First-principles data

When Hg3SiS2F6 (P-3m1) is calculated with HSE06, the calculated smallest direct gap is 4.94 eV.
We ran HSE06 on NaSnP (P63mc, #186) and found that its calculated smallest direct gap is 1.50 eV.
We ran HSE06 on tetragonal PbTeO3 and found that its calculated smallest direct gap is 4.04 eV.
We ran HSE06 on Mg4SbS2Br (I-42m, #121) and found that its calculated smallest direct gap is 2.15 eV.
We ran HSE06 on CaLa2GeCl4 (P-3m1) and found that its calculated smallest direct gap is 0.85 eV.
We ran HSE06 on LiMgSCl (Pmc21, #26) and found that its calculated smallest direct gap is 4.86 eV.
When Na2W4O13 (P-1) is measured, the band gap is 3.1 eV. We ran HSE06 on Na2W4O13 (C2, #5) and found that its calculated smallest direct gap is 3.86 eV and its calculated Eg (with SOC) is 3.17 eV.
As measured, V2O5 (Pmmn) has a smallest direct gap of 2.3 eV (powder, diffuse reflectance). When zeta-V2O5 (C2/m) is calculated with HSE06, the calculated smallest direct gap is 3.25 eV.
In experiments on NaSbS2 (alloy, Fm-3m), the smallest direct gap is 2.0 eV (film, optical absorption). In experiments on NaSbS2 (β, NaCl type, high-temperature modification, Fm-3m), the density is 3.54 g/cm³ (directly measured, not X-ray density). We ran HSE06 on NaSbS2 (P4122) and found that its calculated smallest direct gap is 1.54 eV, its density ρ is 3.55 g/cm^3 and its E_compound − E_competing phases is 7 meV/atom.
We ran HSE06 on ordered K0.525Na0.475Cl (Imm2, #44) and found that its calculated smallest direct gap is 6.33 eV.
When RbCd(NO2)3 (R3) is calculated with HSE06, the calculated smallest direct gap is 4.19 eV.
We ran HSE06 on TlAsTe2 (R-3m, #166) and found that its calculated smallest direct gap is 0.63 eV.